Hg₃SeTe₄Zn₂ (space group Imm2); r2SCAN; average volume per atom 31.3 Å3/atom
BFe₆Ga₂ (space group P-62m); r2SCAN; average volume per atom 11.6 Å3/atom
TaMo (space group P4mm); PET-MAD-S 1.6 (machine-learned potential); average volume per atom 16.8 Å3/atom
CuRu₃Ta₂Ti₂ (space group R3m); r2SCAN; average volume per atom 15.0 Å3/atom
PSe₂SiY₄ (space group P2/m); PET-OMat-S (machine-learned potential); average volume per atom 24.1 Å3/atom
Ag₃Bi₂Sc (space group C2/m); PBEsol; average volume per atom 21.9 Å3/atom
Br₅IIn₂K₂ (space group P1); r2SCAN+D3(BJ); average volume per atom 36.6 Å3/atom
Te₂V₃ (space group Fmmm); rev-vdW-DF2 (remark: doubtful: it relaxed to a cell whose proportions differ from the given one's by over 8%); average volume per atom 19.2 Å3/atom
Cu₅Pt (space group P2/m); r2SCAN; average volume per atom 12.3 Å3/atom
CFeNa₃O₇Si (space group P2₁/m); r2SCAN (remark: not the ground state); average volume per atom 11.5 Å3/atom
Cl₆Cs₂Th (space group Fm-3m); r2SCAN+rVV10; average volume per atom 33.3 Å3/atom [measured: Cl6Cs2Th (P-3m1): volume = 33.68 Å³/atom (diffraction)]
CoFeGe₄ (space group Cmmm); PET-OMat-S (machine-learned potential); average volume per atom 17.0 Å3/atom
N₄Nb₃O₄Ta (space group C2); SevenNet-l3i5 (machine-learned potential); average volume per atom 13.6 Å3/atom
PdTl₆ (space group P4/mmm); MACE-MPA-0 (machine-learned potential); average volume per atom 29.1 Å3/atom
HfIn₄Pd₈Sb₄Ti₆Zr (space group C2); PBEsol; average volume per atom 19.6 Å3/atom
tetragonal Ge₂O₇Y₂; PBEsol; average volume per atom 13.0 Å3/atom [measured: volume = 13.02 Å³/atom (diffraction)]
BaCa₃O₁₂Ti₂Zr₂ (space group R3m); SevenNet-l3i5 (machine-learned potential); average volume per atom 13.6 Å3/atom
Ge₂PdY (space group Cmcm); r2SCAN; average volume per atom 19.4 Å3/atom
La₃O₃Sb (space group C2/m); r2SCAN; average volume per atom 22.2 Å3/atom [measured: volume = 22.02 Å³/atom (293 K, diffraction)]
CuPt₂Ti (space group I4/mmm); EAM (force field); average volume per atom 14.4 Å3/atom
cobaltite (AsCoS); PBEsol+U; average volume per atom 14.0 Å3/atom [measured: volume = 14.49 Å³/atom (diffraction)]
GeNiRh (space group F-43m); PET-OMat-S (machine-learned potential); average volume per atom 14.7 Å3/atom
AgPt₂S₃ (space group P-3m1); SOGGA; average volume per atom 17.6 Å3/atom
Al₃CuNb₂ (space group R-3m); PBEsol; average volume per atom 14.9 Å3/atom
MgN₄Si₂Zn (space group I-4); r2SCAN; average volume per atom 10.4 Å3/atom
Ga₄HgP₄Se (space group R3m); r2SCAN; average volume per atom 21.7 Å3/atom
Cu₈ScSi₈U₃ (space group I4mm); PBEsol; average volume per atom 15.0 Å3/atom
In₄Ir₆ScZr₃ (space group Pm); PBEsol; average volume per atom 18.4 Å3/atom
Al₂AsBP₂ (space group I-4m2); PET-OMAD-S+D3(BJ) (machine-learned potential); average volume per atom 17.4 Å3/atom
AgIn4 (space group I4/mmm); PBEsol; average volume per atom 23.2 Å3/atom
Cd₂In₂SiSn₃Sr₈ (space group Fmm2); PBEsol; average volume per atom 33.3 Å3/atom
GaAl2P2Sb (space group Cm); r2SCAN+SOC; average volume per atom 23.1 Å3/atom